DFT results

When the Si_Al defect in Ga2AlPAs2 (I-4m2) (1 of 5 replaced) is calculated with PBEsol, the cell length a is 3.947 angstrom, the c lattice constant is 16.79 angstrom, the ⟨dNN⟩ (dopant site, 4-fold coordination) is 2.379 angstrom and the ΔV/V (per-atom volumes) is -0.345 %.
When TiHfO4 (F-43m) is calculated with PBEsol, the cell length a is 8.642 angstrom.
We ran PBEsol on the Na_Mg defect (site 3 of 3) in Mg5ZnO6 (Cmmm) (1 of 20 replaced) and found that its cell length a is 4.224 angstrom, its length of lattice vector b is 12.74 angstrom, its c lattice constant is 4.213 angstrom, its ⟨dNN⟩ (dopant site, 6-fold coordination) is 2.225 angstrom and its ΔV/V (per-atom volumes) is 0.466 %.
When Hf4Ti3IrSi8 (Pm) is calculated with r2SCAN, the cell length a is 6.562 angstrom, the length of lattice vector b is 3.757 angstrom and the c lattice constant is 10.17 angstrom.
We ran rVV10 on the Fe_Mo defect in MoPtTe4 (P-6m2) (1 of 4 replaced) and found that its cell length a is 3.758 angstrom, its c lattice constant is 13.17 angstrom, its ⟨dNN⟩ (dopant site, 6-fold coordination) is 2.714 angstrom and its ΔV/V (per-atom volumes) is -0.465 %.
When LaCu2 (P6/mmm) is calculated with PBEsol, the cell length a is 4.279 angstrom, the c lattice constant is 3.741 angstrom, the D_calc is 7.445 g/cm³, the average nearest-neighbor distance is 2.680 angstrom and the shortest interatomic distance is 2.471 angstrom. Measurements on it find a = 4.346, c = 3.807 Å (diffraction).
When the Se_As defect (site 2 of 4) in GaAl4PAs4 (R3m) (1 of 16 replaced) is calculated with PBE, the cell length a is 4.032 angstrom, the c lattice constant is 49.09 angstrom, the ⟨dNN⟩ (dopant site, 4-fold coordination) is 2.580 angstrom and the ΔV/V (per-atom volumes) is 0.246 %.
When Sb substituting for Ge in GeMgSSe (Pmm2) (1 in 8) is calculated with PBE, the cell length a is 3.879 angstrom, the length of lattice vector b is 5.550 angstrom, the c lattice constant is 3.905 angstrom, the ⟨dNN⟩ (dopant site, 6-fold coordination) is 2.816 angstrom and the ΔV/V (per-atom volumes) is 1.214 %.
We ran PBEsol on AuBe (P213) and found that its cell length a is 4.678 angstrom, its D_calc is 13.36 g/cm³, its average nearest-neighbor distance is 2.494 angstrom and its shortest interatomic distance is 2.494 angstrom. In the lab, it shows a = 4.659 Å (B20 (FeSi type), 300 K, powder X-ray diffraction).
When the Cu_Li defect (site 4 of 6) in Li11Mg (P-6m2) (1 of 44 replaced) is calculated with PBEsol, the cell length a is 3.066 angstrom, the c lattice constant is 29.53 angstrom, the ⟨dNN⟩ (dopant site, 12-fold coordination) is 2.927 angstrom and the ΔV/V (per-atom volumes) is -2.593 %.
We ran PBE on Ag substituting for Pd in Cs4PdPtC4 (P-3m1) (1 in 4) and found that its cell length a is 5.776 angstrom, its c lattice constant is 10.56 angstrom, its ⟨dNN⟩ (dopant site, 2-fold coordination) is 2.029 angstrom and its ΔV/V (per-atom volumes) is 0.909 %.
When As substituting for S (site 2 of 2) in In2SeS (R3m) (1 in 8) is calculated with PBE+D3(BJ), the cell length a is 3.993 angstrom, the c lattice constant is 48.28 angstrom, the ⟨dNN⟩ (dopant site, 3-fold coordination) is 2.605 angstrom and the ΔV/V (per-atom volumes) is 0.167 %.
When the Ge_Al defect in AlB2N3 (I-4m2) (1 of 5 replaced) is calculated with PBEsol, the cell length a is 2.711 angstrom, the c lattice constant is 11.96 angstrom, the ⟨dNN⟩ (dopant site, 4-fold coordination) is 1.849 angstrom and the ΔV/V (per-atom volumes) is 0.609 %.
We ran PBEsol on TiGeSi (C2/c) and found that its cell length a is 4.877 angstrom, its length of lattice vector b is 8.368 angstrom, its c lattice constant is 4.952 angstrom, its D_calc is 5.604 g/cm³, its average nearest-neighbor distance is 2.565 angstrom and its lattice parameter β (conventional cell) is 119.4 deg.
We ran r2SCAN on the Hg_In defect in a sheet of InGa3Se4 (1 of 4 replaced) and found that its cell length a is 3.843 angstrom, its length of lattice vector b is 6.689 angstrom, its thickness between the outermost atoms is 5.056 angstrom, its ⟨dNN⟩ (dopant site, 4-fold coordination) is 2.637 angstrom and its change in the in-plane area per atom is 0.934 %.
We ran PBEsol on As substituting for O (site 1 of 9) in rhombohedral Ca3SiO5 (R3m) (1 in 15) and found that its cell length a is 7.214 angstrom, its c lattice constant is 25.97 angstrom, its avg. dopant–NN distance is 2.221 angstrom and its ΔV/V (per-atom volumes) is 7.280 %.